{"compound": "C14H12N2O4", "space_group": "P-1", "system": "-1.6% (001) biaxial strain", "method": "DD-RSH-CAM", "computed E_g^dir [eV]": 5.863}
{"compound": "MoPtSe3Te", "space_group": "Cm", "system": "at 1.5 GPa", "method": "TM", "density of states within about 0.2 eV of the Fermi energy [states/eV per atom]": 0.670}
{"compound": "L10 NiPt", "space_group": "P4/mmm", "system": "[001], [100] shear strain component = +3%", "method": "LDA", "density of states within about 0.2 eV of the Fermi energy [states/eV per atom]": 1.772, "mean Fermi speed [10⁵ m/s]": 2.920, "electron spin polarization in an energy window around E_F [%]": -23.56, "largest single-site spin moment (m_max) [μB]": 0.460, "energy difference ΔE with respect to the unstrained lattice [meV/atom]": 4.978, "τ_shear [GPa]": 4.115, "observed": "unstrained Ni0.5Pt0.5 (alloy, Fm-3m): ordered moment 0.28 μB (for Ni, magnetic diffuse neutron scattering)"}
{"compound": "HfMo5", "space_group": "Cmmm", "method": "SevenNet-l3i5 (machine-learned potential)", "isotropic shear modulus μ (Hill approximation) [GPa]": 28.37, "polycrystalline Young's modulus (Hill) [GPa]": 81.77, "polycrystalline Poisson's ratio ν (Hill average)": 0.441, "longitudinal wave speed c_L in a polycrystal [km/s]": 4.943, "aggregate shear-wave velocity V_S [km/s]": 1.607, "θ_D from the mean sound velocity [K]": 213.6}
{"compound": "SrFeAlSe4", "space_group": "P4/nbm", "method": "GGA-PBEsol", "volume per atom [Å3/atom]": 26}
{"compound": "Cs6OTe2", "space_group": "P-3m1", "system": "under an applied pressure of 0.5 GPa", "method": "GGA-PBEsol", "volume per atom [Å3/atom]": 40}
{"compound": "TiRh2Al5", "space_group": "Cm", "method": "HSE03+SOC", "density of states within about 0.2 eV of the Fermi energy [states/eV per atom]": 0.406}
{"compound": "TiMoNiRu5", "space_group": "Pmm2", "method": "r²SCAN-L", "density of states within about 0.2 eV of the Fermi energy [states/eV per atom]": 0.899}